With PBE, we obtain for CaTi2B6 in P6/mmm a cell volume per atom of 9.6 Å³/atom.

With r2SCAN, we obtain for trigonal AlMnLi$_{2}$H$_{6}$ in P-3m1, no. 164 a cell volume per atom of 8.9 Å³/atom.

Calculations on triclinic Ru$_{2}$CuRbO$_{6}$ in P-1, no. 2 with r2SCAN+rVV10 yield a cell volume per atom of 14.8 Å³/atom.

Calculations on hexagonal SnP in P6$_{3}$/mmc, no. 194 with optB86b-vdW yield a cell volume per atom of 26.9 Å³/atom.

Calculations on WReP in Pnma with r2SCAN yield a cell volume per atom of 14.0 Å³/atom.

Calculations on orthorhombic CuErBaSe$_{3}$ in Cmcm, no. 63 with HSEsol yield a cell volume per atom of 24.6 Å³/atom.

Calculations on CsMnPO4 in R-3 with r2SCAN+U yield a cell volume per atom of 16.4 Å³/atom.

With r2SCAN, we obtain for monoclinic Cr$_{3}$OsO$_{8}$H$_{2}$ in C2/m, no. 12 a cell volume per atom of 8.9 Å³/atom.

Calculations on Li5Lu5Mg2O12 in P42/nmc with r2SCANh yield a cell volume per atom of 11.3 Å³/atom.

Calculations on monoclinic Mo$_{2}$Nb$_{2}$O$_{11}$ in C2/m, no. 12 with r2SCAN yield a cell volume per atom of 14.1 Å³/atom.

With r2SCAN+U, we obtain for CsBaCrF6 in F-43m a cell volume per atom of 16.7 Å³/atom.

With r2SCAN, we obtain for monoclinic OsCl$_{5}$ in C2/m, no. 12 a cell volume per atom of 26.9 Å³/atom.

Calculations on triclinic Zr$_{3}$N$_{3}$I$_{2}$Cl$_{2}$ in P1, no. 1 with r2SCAN+rVV10 yield a cell volume per atom of 22.9 Å³/atom.

Calculations on CsHg2TlAs2 in P-3m1 with r2SCAN+rVV10 yield a cell volume per atom of 30.8 Å³/atom.

In experiments on TlCdN3O6 (R3), the volume is 14.07 Å³/atom (diffraction). Calculations on monoclinic TlCdN$_{3}$O$_{6}$ in Cm, no. 8 with r2SCAN yield a cell volume per atom of 15.1 Å³/atom.

Calculations on SrCa2Ag2 in Cmmm with r2SCAN yield a cell volume per atom of 32.5 Å³/atom.

In experiments on UO2F2 (R-3m), the volume is 16.03 Å³/atom (diffraction). With r2SCAN+rVV10, we obtain for rhombohedral UO$_{2}$F$_{2}$ in R-3m, no. 166 a cell volume per atom of 15.3 Å³/atom.

Calculations on tetragonal CaO$_{6}$ in I4$_{1}$/amd, no. 141 with r2SCAN yield a cell volume per atom of 15.7 Å³/atom.

With PBE, we obtain for hexagonal SrNaSb in P-62m, no. 189 a cell volume per atom of 32.3 Å³/atom.

With r2SCAN, we obtain for orthorhombic Co$_{4}$CaSrAs$_{4}$ in Cmmm, no. 65 a cell volume per atom of 17.3 Å³/atom.

With r2SCAN, we obtain for rhombohedral HfSc$_{2}$Te$_{3}$ in R-3, no. 148 a cell volume per atom of 24.7 Å³/atom.

With r2SCAN+U, we obtain for triclinic VNbOF$_{5}$ in P1, no. 1 a cell volume per atom of 13.2 Å³/atom.

With r2SCAN, we obtain for orthorhombic InPtLu in Pnma, no. 62 a cell volume per atom of 20.9 Å³/atom.

As measured, Li3BN2 (P42/mnm) has a volume of 9.45 Å³/atom (diffraction). Calculations on Li3BN2 in C2/m with r2SCAN yield a cell volume per atom of 9.2 Å³/atom.

Calculations on SrOsOF4 in C2/c with r2SCAN yield a cell volume per atom of 15.9 Å³/atom.

Calculations on hexagonal Be$_{2}$Os in P-62m, no. 189 with r2SCAN yield a cell volume per atom of 9.6 Å³/atom.

In the lab, NaScSi2O6 (C2/c) shows a volume of 11.38 Å³/atom (298 K, diffraction). With PBE, we obtain for NaScSi2O6 in C2/c a cell volume per atom of 11.8 Å³/atom.

Calculations on orthorhombic Be$_{4}$CoC in Cmcm, no. 63 with PBE yield a cell volume per atom of 7.7 Å³/atom.

With PBE, we obtain for monoclinic LaBaON in P2$_{1}$/c, no. 14 a cell volume per atom of 23.3 Å³/atom.

When AgSbS2 (C2/c) is measured, the volume is 23.17 Å³/atom (diffraction). Calculations on alpha-AgSbS$_{2}$ in C2/c, no. 15 with r2SCAN yield a cell volume per atom of 24.3 Å³/atom.

Calculations on trigonal Co$_{8}$H in P-3m1, no. 164 with r2SCAN yield a cell volume per atom of 9.8 Å³/atom.

Experiment gives Ca5Sb3 (P63/mcm) a volume of 31.02 Å³/atom (diffraction). Calculations on hexagonal Ca$_{5}$Sb$_{3}$ in P6$_{3}$/mcm, no. 193 with PBE yield a cell volume per atom of 31.1 Å³/atom.